* GdMnRuPb$_2$ in I$\bar{4}$m2: SOGGA11 (remark: doubtful: it includes the strain energy of another functional's geometry) formation energy per atom -0.08 eV/atom
* V$_2$TaIr$_9$ in P4/mmm: SevenNet-0 (machine-learned potential) lowest zone-centre optic mode frequency (negative when imaginary) 54.07 1/cm
* sodium carbide (NaC) in Immm: DFT (LDA) cell volume per atom 16.5 Å³/atom [experiment: volume = 18.05 Å³/atom (diffraction)]
* PtSSe in P3m1: rev-vdW-DF2 density of states within about 0.4 eV of the Fermi energy 0.262 states/eV per atom
* BeZn$_3$TeS$_3$ in Amm2: BEEF-vdW strong-absorption onset (α = 10 μm⁻¹) 3.242 eV, reflectance at 589 nm 22.29 %, 589 nm refractive index 2.786, extinction coefficient κ (λ = 589 nm) 0.077, 193 nm refractive index 2.027, extinction coefficient κ (λ = 193 nm) 2.156
* CaAl$_2$ZrO$_6$ in R3: DFT-HSE06 cell volume per atom 10.2 Å³/atom
* MgBi$_2$O$_6$ in P$\bar{3}$1m: PBEsol+U calculated minimum direct band gap 0.348 eV [experiment: MgBi2O6 (P42/mnm): optical gap = 1.61 eV (diffuse reflectance)]
* Ga2In3N5 in I4/mmm: DFT-HSE06 cell volume per atom 11.4 Å³/atom
* Ag$_2$Cu$_2$Al in Imm2: DFT-r2SCAN maximum distance from Al to its first-shell neighbors 2.990 angstrom
* PNO$_2$F$_6$ in C2/m, at 1 GPa: DFT (LDA) (remark: doubtful) hole effective mass (harmonic mean over directions) 5.234 mₑ
* Ti2Cd3 in Fdd2: DFT-PBEsol net spin moment 0.42 μ_B/atom
* Sn$_2$HfO$_4$ in P4$_2$/mbc: DFT-r2SCAN CBM effective mass 0.47 mₑ
* Ti$_5$RuFe$_4$ in P4/mmm, +1.6% uniaxial strain along [110]: DFT (LDA) density of states within about 0.2 eV of the Fermi energy 0.373 states/eV per atom
* ZnCoSe2 in P-4m2: rVV10 cell volume per atom 21.9 Å³/atom
* CaSn$_2$Se$_3$ in P$\bar{3}$m1: rSCAN hole effective mass (harmonic mean over directions) 0.170 mₑ, median optical excitation energy 3.261 eV
* Ag3Mn3VS8 in R-3m, -0.75% biaxial strain in the (0001) plane: HISS cell volume per atom 18.9 Å³/atom
* Sr$_3$Sc$_2$ZrO$_9$ in P$\bar{3}$m1: SevenNet-0 (machine-learned potential) cell volume per atom 14.4 Å³/atom
* Pb$_6$CdSTe$_6$ in R3m: TM (remark: doubtful: it includes the strain energy of another functional's geometry) formation energy per atom -0.39 eV/atom
* In$_6$N$_3$As$_2$Sb in Cm: DFT-r2SCAN formation energy per atom -0.03 eV/atom
* SrMg$_2$Au$_2$Si$_2$ in R$\bar{3}$m: PET-MAD-S 1.6 (machine-learned potential) cell volume per atom 20.8 Å³/atom
* V4W5 in I4/mmm: PET-OMat-S (machine-learned potential) Hill-averaged shear modulus G$_H$ 73.12 GPa, polycrystalline Young's modulus (Hill) 199.2 GPa, single-crystal elastic constant C11 365.9 GPa, single-crystal elastic constant C12 178.0 GPa, single-crystal elastic constant C13 176.2 GPa, single-crystal elastic constant C33 367.8 GPa
* As$_5$P, two-dimensional crystal, +0.75% biaxial strain in its plane: DFT-HSE06 calculated band-gap energy 0.91 eV
* calcium selenite (CaSeO$_3$) in P2$_1$/c: DFT-r2SCAN calculated minimum direct band gap 4.973 eV
* Tl$_4$SnSe$_8$ in R3m, -0.75% uniaxial strain along [0001]: DFT-r2SCAN average transverse strain 0.221 %